Computed values

## monoclinic PbBiO2Cl (space group P2_1/m, No. 11)
mBEEF results
calculated width of the largest electronic gap close to EF: 2.575 eV
calculated gap between the highest occupied and lowest unoccupied levels: 2.575 eV
lab value: PbBiO2Cl (alloy, I4/mmm): band gap = 2.4 eV (absorption edge in diffuse reflectance at ambient pressure)

## monoclinic Cd4ZnSe4Te (space group Cm, No. 8)
r2SCAN results
unit-cell parameter a: 14.33 angstrom
cell parameter along the b axis: 4.324 angstrom
unit-cell edge length c: 10.61 angstrom

## GdSeO3Cl (space group Pnma), (010) surface, 10.5 Å film
r2SCAN results
IP: 7.42 eV

## Rh4NiZn (space group C2/m), (010) surface, 3.9 Å film
r2SCAN results
spin polarisation in the vicinity of the Fermi level: -41.13 %
maximum spin magnetic moment on a single atom: 1.106 μ_B

## monoclinic Ba4CrCuF12 (space group C2/m, No. 12)
HSE06 results
mean atomic volume: 16.2 Å³ per atom

## Mo2NiAl9 (space group P1), neutral Mo-on-Al antisite (site 5 of 5), 36-atom cell, from the pure elements
HSE06 results
remark: doubtful: it includes the strain energy of another functional's geometry
formation energy: 0.61 eV

## Ti4NiGaN2 (space group P-6m2), In substituting for Ga, 1 in 4
PBEsol+DMFT results
maximum long-time d-shell magnetic moment in the paramagnetic phase: 0.115 μ_B
maximum equal-time d-shell moment: 1.551 μ_B

## rhombohedral bismuth ferrite (space group R3c, No. 161), In_Fe, 1 in 8
HSE06 results
unit-cell parameter a: 5.617 angstrom
unit-cell edge length c: 14.11 angstrom
mean distance between the dopant and its 6 nearest neighbours: 2.151 angstrom
per-atom volume change ΔV/V0: 2.305 %